We ran r2SCAN on CdAlSbS in R3m and found that its volume is 27.4 Å³/atom. We ran PBEsol on CdSO4 in No. 82 and found that its volume is 17.7 Å³/atom. In experiments on CdSO4 (Pmn21), the volume is 12.12 Å³/atom (diffraction). We ran r2SCAN on RuPdAlGa in No. 47 and found that its energy of formation is -0.71 eV/atom. We ran LDA on Ag3Ga in Pm-3m (+1.6% biaxial strain in the (111) plane) and found that its density of states within about 0.2 eV of the Fermi level is 0.305 states/eV per atom, its mean Fermi velocity is 11.42 10⁵ m/s, its energy relative to the unstrained cell is 4.331 meV/atom and its mean in-plane stress, positive in tension is 2.512 GPa.